Q: What does r2SCAN give for TaSbO4 in P-1, triclinic?
A: The V/N is 13.9 Å³ per atom.
As measured, TaSbO4 (Pnna) has a volume of 13.37 Å³/atom (diffraction).

Task: estimate the r2SCAN result for RhPd2Zn5 in I4/mmm, tetragonal.
Answer: shear modulus 57.6 GPa, modulus of elasticity in tension 153 GPa, Poisson coefficient 0.33, crystallographic density Dx 9.68 g cm⁻³, bulk modulus (K) 152 GPa and universal elastic anisotropy index 1.0

Q: What does r2SCAN give for La2Mg4NiRh in Amm2, orthorhombic?
A: The mean atoms-in-molecules (AIM) basin volume for La is 26.6 Å3, the mean atoms-in-molecules (AIM) basin volume for Mg is 12.3 Å3, the mean atoms-in-molecules (AIM) basin volume for Ni is 36.9 Å3 and the mean atoms-in-molecules (AIM) basin volume for Rh is 41.9 Å3.

Task: estimate the HSE06 result for BiMnGeO5 in C2/c, monoclinic.
Answer: theoretical bandgap energy 3.05 eV

Task: estimate the r2SCAN result for ZrMn2GeC in Cmcm, orthorhombic.
Answer: ρλ product along the least favorable axis 31.1 ×10⁻¹⁶ Ω m²

Q: What does r2SCAN give for Ca2RhO4 in I41/acd, tetragonal?
A: The mean atoms-in-molecules (AIM) basin volume for Ca is 11.9 Å3, the mean atoms-in-molecules (AIM) basin volume for Rh is 10.4 Å3 and the mean atoms-in-molecules (AIM) basin volume for O is 13.1 Å3.

Task: estimate the r2SCAN result for Hf2TiPdN in P4/mmm, tetragonal.
Answer: ρλ product along the least favorable axis 20.7 ×10⁻¹⁶ Ω m²

Q: What does r2SCAN give for Pd6Au3In in P21/m, monoclinic?
A: The DOS at EF is 0.50 per eV per atom.

Task: estimate the r2SCAN result for YIrCu4 in F-43m.
Answer: mean atoms-in-molecules (AIM) basin volume for Y 13.1 Å3, mean atoms-in-molecules (AIM) basin volume for Ir 21.9 Å3 and mean atoms-in-molecules (AIM) basin volume for Cu 12.3 Å3

Q: What does r²SCAN+rVV10 give for Sr2AgAuAs2 in P-6m2?
A: The DOS at EF is 0.019 per eV per atom.

Task: estimate the r2SCAN result for MnRhAs6 in C2/m, monoclinic.
Answer: shortest Rh–As distance 2.46 Å and shortest Mn–As distance 2.47 Å

Task: estimate the r2SCAN result for ScNbH4 in P4/mmm.
Answer: absorptive part ε2 of the interband dielectric function averaged from 800 to 2500 nm 33

Task: estimate the r2SCAN result for CaAu2Al2 in P4/nmm, tetragonal.
Answer: C_abs/V of a small sphere in water (400–700 nm) 25 μm²/μm³ and C_abs/V of a small sphere in water (700–1350 nm) 3.8 μm²/μm³

Task: estimate the r2SCAN result for Sc5Rh6Cu in Immm, orthorhombic.
Answer: lightness (L*) 75, CIELAB a* (+ red, − green) 1, color parameter b* 10 and CIELAB chroma 10

Q: What does r2SCAN give for Nd2MoC2 in P42/mnm, tetragonal?
A: The elastic modulus c11 is 241 GPa, the elastic modulus c12 is 78.9 GPa, the elastic modulus c13 is 88.6 GPa, the elastic modulus c33 is 182 GPa, the elastic modulus c44 is 66.4 GPa and the elastic modulus c66 is 79.8 GPa.

Task: estimate the r²SCAN shifted to the HSE06 gap result for RbMg2Zn2P3 in R-3m, rhombohedral.
Answer: n∞ 2.92, ion-clamped dielectric constant 8.52, refractive index n (λ = 589 nm) 3.25, optical birefringence (λ → ∞) 0.084, optical birefringence at 589 nm 0.608 and direct absorption onset at α = 1 μm⁻¹ 0.97 eV